Simulation summary

Within r²SCAN, Mn2ZnAs2 in P-3m1 is found to have a Mn spin moment of 3.96 μ_B.
Within r2SCAN+U, FeBaSi4O10 in P4/ncc is found to have a ΔE_f of -3.00 eV atom⁻¹.
RuIn3 intermetallic in P4_2/mnm was studied in revTPSS, where its V/N equals 21.9 Å³ per atom.
Hf5Sn3 in P63/mcm was studied in LAK, where its unit-cell parameter a equals 8.506 Å and its cell parameter along the c axis equals 5.782 Å. Experiment gives it a = 8.366, c = 5.708 Å (powder X-ray diffraction).
Heusler VRu2Si was studied in vdW-DF2, where its unit-cell parameter a equals 6.059 Å.
ZnNa2Ge2S6 in Cc was studied in MS2, where its theoretical smallest valence-to-conduction band separation at the same k-point equals 2.91 eV. Experimentally, it has a band gap of 3.25 eV.
caesium germanium iodide (CsGeI3) in R3m was studied in LAK, where its unit-cell parameter a equals 8.483 Å and its cell parameter along the c axis equals 11.286 Å. In experiments on it, a = 8.358, c = 10.61 Å (293 K, diffraction).
GdScO3 in Pnma was studied in HSE, where its ΔE_f equals -3.64 eV atom⁻¹.